| compound | symmetry | method | volume per atom [Å³/atom] | measured |
|---|---|---|---|---|
| VEuO4 | #88 | r2SCAN | 12 | - |
| Pd4S | #114 | r2SCAN | 15 | - |
| FeCoBi2O6 | #146 | HSE06 | 12 | - |
| half-Heusler AgMgSb | - | r2SCAN | 23 | AgMgSb (I-4c2): volume 22.27 Å³/atom (diffraction) |
| SnMgF6 | #148 | r²SCAN+rVV10 | 13 | - |
| Be2MgSe3 | #36 | r²SCAN+rVV10 | 20 | - |
| TiSe3 | #11 | optB86b-vdW | 21 | - |
| VSc2O5 | #1 | HSE06 | 11 | VSc2O5 (I-4): volume 11.08 Å³/atom (296 K, diffraction) |
| BaBS3 | #1 | r2SCAN | 26 | - |
| CaThI6 | P-31c | r²SCAN+rVV10 | 43 | - |
| CoZnF6 | #148 | r2SCAN | 12 | - |
| Al2CuMn | #139 | r2SCAN | 13 | - |
| Na2B2Se7 | #15 | r2SCAN | 24 | volume 23.54 Å³/atom (diffraction) |
| Ag2BaSiS4 | #121 | r2SCAN | 23 | - |
| Y2TeSe2 | #71 | r²SCAN+rVV10 | 32 | - |
| AgSbTe | #12 | r²SCAN+rVV10 | 28 | - |
| ordered Rb0.5Li0.5Cl | #63 | r2SCAN | 27 | - |
| Fe5B2 | #65 | r2SCAN | 10 | - |
| Ca3K2I8 | #12 | r²SCAN+rVV10 | 44 | - |
| TaCs2Cl6 | #225 | r2SCAN | 31 | volume 30.10 Å³/atom (200 K, diffraction) |
| LaPd2Ga2 | P4/nmm | r2SCAN | 20 | - |
| RhYGe2 | #71 | r2SCAN | 19 | - |
| BaZnBO3F | #174 | r2SCAN | 14 | volume 13.59 Å³/atom (diffraction) |
| CrCuO2 | #166 | r²SCAN+U | 11 | volume 10.91 Å³/atom (diffraction) |